{"formula": "TaWMo2", "sg": "Fm-3m", "xc": "SevenNet-0 (machine-learned potential)", "remark": "without LO-TO splitting", "highest zone-center phonon frequency [cm-1]": 142}
{"formula": "lead tin sulfide PbSnS2", "sg": "R-3m", "xc": "GGA-PBE", "remark": "without LO-TO splitting", "highest zone-center phonon frequency [cm-1]": 220}
{"formula": "ScBN2", "sg": "P4/mmm", "case": "at 6 GPa", "xc": "GGA-PBEsol", "remark": "without LO-TO splitting", "highest zone-center phonon frequency [cm-1]": 754}
{"formula": "Ag4AsF", "sg": "R-3m", "xc": "PET-MAD-S 1.6 (machine-learned potential)", "remark": "without LO-TO splitting", "highest zone-center phonon frequency [cm-1]": 310}
{"formula": "Nb-Bi compound NbBi", "sg": "I4_1md", "case": "(001)-plane biaxial strain: -1.6%", "xc": "GGA-PBE", "remark": "without LO-TO splitting", "highest zone-center phonon frequency [cm-1]": 201}
{"formula": "CsH2PO3Te", "sg": "Cm", "xc": "MACE-MPA-0 (machine-learned potential)", "remark": "without LO-TO splitting", "highest zone-center phonon frequency [cm-1]": 2919}
{"formula": "Y-Ga compound YGa2", "sg": "P6/mmm", "case": "uniaxially strained by -3% along [0001]", "xc": "GGA-PBEsol", "remark": "without LO-TO splitting", "highest zone-center phonon frequency [cm-1]": 268}
{"formula": "CsGeI2Br", "sg": "Pmmm", "case": "(001)-plane biaxial strain: -1%", "xc": "GGA-PBE", "remark": "without LO-TO splitting", "highest zone-center phonon frequency [cm-1]": 130}
{"formula": "ordered Sn0.5Ge0.25Si0.25", "sg": "P-4m2", "case": "(001)-plane biaxial strain: -1.5%", "xc": "PBE+D3", "remark": "doubtful: the k-mesh, or the interpolation on it, may be too coarse; without LO-TO splitting", "highest zone-center phonon frequency [cm-1]": 324}
{"formula": "Sc4CuAgAl2", "sg": "P4/mmm", "xc": "MACE-MPA-0 (machine-learned potential)", "remark": "without LO-TO splitting", "highest zone-center phonon frequency [cm-1]": 264}
{"formula": "ordered Hf0.5Zr0.5O2", "sg": "P-4m2", "case": "uniaxially strained by +3% along [110]", "xc": "GGA-PBEsol", "remark": "without LO-TO splitting", "highest zone-center phonon frequency [cm-1]": 643}
{"formula": "Sr2MgWO6", "sg": "I4/m", "case": "+2% biaxial strain in the (001) plane", "xc": "PET-OMat-S (machine-learned potential)", "remark": "without LO-TO splitting", "highest zone-center phonon frequency [cm-1]": 802, "experimental value": "unstrained Sr2MgWO6 (I4/m): highest zone-centre phonon = 857 cm⁻¹ (powder, Raman)"}
{"formula": "ordered In0.5Al0.5Sb", "sg": "R3m", "case": "(0001)-plane biaxial strain: +0.75%", "xc": "MACE-MPA-0 (machine-learned potential)", "remark": "without LO-TO splitting", "highest zone-center phonon frequency [cm-1]": 287}
{"formula": "Na3Cl2Br", "sg": "I4/mmm", "case": "(110)-plane biaxial strain: +3%", "xc": "SevenNet-0 (machine-learned potential)", "remark": "without LO-TO splitting", "highest zone-center phonon frequency [cm-1]": 183}
{"formula": "ZrS2", "sg": "Fm-3m", "xc": "SevenNet-l3i5 (machine-learned potential)", "remark": "without LO-TO splitting", "highest zone-center phonon frequency [cm-1]": 227, "experimental value": "ZrS2 (1T trigonal, P-3m1): highest zone-centre phonon = 334 cm⁻¹ (300 K, micro-Raman spectroscopy)"}
{"formula": "tin hafnium germanide SnHfGe2", "sg": "R3m", "xc": "PET-OMat-S (machine-learned potential)", "remark": "without LO-TO splitting", "highest zone-center phonon frequency [cm-1]": 205}
{"formula": "TiSnSi2O8", "sg": "Pmmm", "xc": "GGA-PBE", "remark": "without LO-TO splitting", "highest zone-center phonon frequency [cm-1]": 856}
{"formula": "Fe3MnPt3Ni5", "sg": "Pmmm", "xc": "MACE-MPA-0 (machine-learned potential)", "remark": "without LO-TO splitting", "highest zone-center phonon frequency [cm-1]": 255}
{"formula": "rock-salt CaSe", "sg": "Fm-3m", "xc": "PBE+D3", "remark": "without LO-TO splitting", "highest zone-center phonon frequency [cm-1]": 178, "experimental value": "highest zone-centre phonon = 168 cm⁻¹ (single crystal, infrared reflection)"}
{"formula": "calcium lead zirconium oxide CaPbZr2O6", "sg": "Amm2", "xc": "SevenNet-0 (machine-learned potential)", "remark": "without LO-TO splitting", "highest zone-center phonon frequency [cm-1]": 742}
{"formula": "theta-Al2O3", "case": "uniaxially strained by -0.5% along [010]", "xc": "GGA-PBE", "remark": "without LO-TO splitting", "highest zone-center phonon frequency [cm-1]": 805, "experimental value": "unstrained Al2O3 (corundum, R-3c): highest zone-centre phonon = 751 cm⁻¹ (ceramic, Raman backscattering)"}
{"formula": "ordered AlP0.25Sb0.75", "sg": "Pmm2", "case": "+2% (001) biaxial strain, out-of-plane dimension fixed", "xc": "GGA-PBEsol", "remark": "without LO-TO splitting", "highest zone-center phonon frequency [cm-1]": 374}
{"formula": "BNbO4", "sg": "Cmmm", "xc": "rev-vdW-DF2", "remark": "without LO-TO splitting", "highest zone-center phonon frequency [cm-1]": 1533}
{"formula": "PbSi3C2Ge2", "sg": "P3m1", "xc": "GFN1-xTB (tight binding)", "remark": "without LO-TO splitting", "highest zone-center phonon frequency [cm-1]": 657}
{"formula": "indium gallium aluminum nitride In3GaAl2N6", "sg": "P3m1", "xc": "PET-OMat-S (machine-learned potential)", "remark": "without LO-TO splitting", "highest zone-center phonon frequency [cm-1]": 741}
{"formula": "PtNi3GeSi3", "sg": "Pm", "xc": "SevenNet-l3i5 (machine-learned potential)", "remark": "without LO-TO splitting", "highest zone-center phonon frequency [cm-1]": 387}
{"formula": "ruthenium cobalt nickel silicide RuCo2NiSi8", "sg": "R3m", "xc": "SevenNet-0 (machine-learned potential)", "remark": "without LO-TO splitting", "highest zone-center phonon frequency [cm-1]": 368}
{"formula": "HgZnSeTe", "sg": "R3m", "case": "-3% (10-10) biaxial strain, out-of-plane dimension fixed", "xc": "GGA-PBEsol", "remark": "without LO-TO splitting", "highest zone-center phonon frequency [cm-1]": 196}
{"formula": "ordered Rb0.4K0.6Cl", "sg": "C2/m", "xc": "SevenNet-0+D3(BJ) (machine-learned potential)", "remark": "without LO-TO splitting", "highest zone-center phonon frequency [cm-1]": 151}
{"formula": "In5BN6", "sg": "Pmm2", "xc": "MACE-MPA-0 (machine-learned potential)", "remark": "without LO-TO splitting", "highest zone-center phonon frequency [cm-1]": 936}
{"formula": "tantalum telluride TaTe2", "sg": "R-3m", "case": "uniaxially strained by -1.5% along [11-20]", "xc": "LDA", "remark": "without LO-TO splitting", "highest zone-center phonon frequency [cm-1]": 221}
{"formula": "Li-Pd-Ag compound Li2PdAg", "sg": "Fm-3m", "xc": "PET-MAD-S 1.6 (machine-learned potential)", "remark": "without LO-TO splitting", "highest zone-center phonon frequency [cm-1]": 412}